When silver tantalate (R3c) is calculated with optB86b-vdW, the volume is 12.2 Å³/atom. Experiment gives it a volume of 12.10 Å³/atom (diffraction).
We ran optB88-vdW on α-Sn2Pd and found that its volume is 22.6 Å³/atom. Experimentally, it has a volume of 21.37 Å³/atom (diffraction).
We ran PET-MAD (a learned potential that was trained on r²SCAN), at its own relaxed structure and not DFT's on hexagonal germania and found that its volume is 13.7 Å³/atom. In experiments on it, the volume is 13.53 Å³/atom (diffraction).
When V4Ba2Te3O18 (C2/c) is calculated with GGA-PBE (remark: it relaxed far from the starting structure), the volume is 16.4 Å³/atom. Experimentally, it has a volume of 15.09 Å³/atom (293 K, diffraction).
We ran HSE06+D3 on monoclinic cadmium metasilicate and found that its volume is 12.5 Å³/atom. In experiments on CdSiO3 (P21/c), the volume is 12.62 Å³/atom (293 K, diffraction).
When tetragonal thallium indium ditelluride (I4/mcm) is calculated with HSE06 hybrid DFT, the volume is 34.0 Å³/atom. In experiments on it, the volume is 32.38 Å³/atom (diffraction).
We ran r²SCAN0 on monoclinic violet tungsten oxide and found that its volume is 12.9 Å³/atom. Experiment gives it a volume of 13.16 Å³/atom (diffraction).
We ran vdW-DF3-opt2 on HfAu2 (I4/mmm) and found that its volume is 18.3 Å³/atom.
When rock-salt strontium oxide is calculated with revPBE+D3, the volume is 17.1 Å³/atom. Experimentally, it has a volume of 14.99 Å³/atom (diffraction).
When antifluorite magnesium stannide (Fm-3m) is calculated with r²SCAN+D4, the volume is 25.5 Å³/atom. When it is measured, the volume is 25.73 Å³/atom (diffraction).
We ran r²SCAN0 on K2Cd(CN)4 (Fd-3m) and found that its volume is 24.1 Å³/atom. As measured, it has a volume of 24.06 Å³/atom (diffraction).
We ran rev-vdW-DF2 on ilmenite sodium bismuthate (R-3) and found that its volume is 14.7 Å³/atom. In experiments on NaBiO3 (R-3), the volume is 14.31 Å³/atom (diffraction).
When calcium magnesium silicide (Pnma) is calculated with r²SCAN0, the volume is 22.8 Å³/atom. Experiment gives CaMgSi (Pnma) a volume of 22.68 Å³/atom (100 K, diffraction).
When aluminium chloride (C2/m) is calculated with B3LYP (remark: it relaxed far from the starting structure), the volume is 39.1 Å³/atom. Experimentally, it has a volume of 22.09 Å³/atom (diffraction).
We ran r²SCAN+D4 on zinc-blende mercury selenide and found that its volume is 29.2 Å³/atom. When HgSe (F-43m) is measured, the volume is 27.98 Å³/atom (diffraction).
We ran PET-OMat (a learned potential that was trained on PBE), at its own relaxed structure and not DFT's on B19 TiPd (Pmma) and found that its volume is 15.7 Å³/atom. When TiPd (Pm-3m) is measured, the volume is 16.08 Å³/atom (diffraction).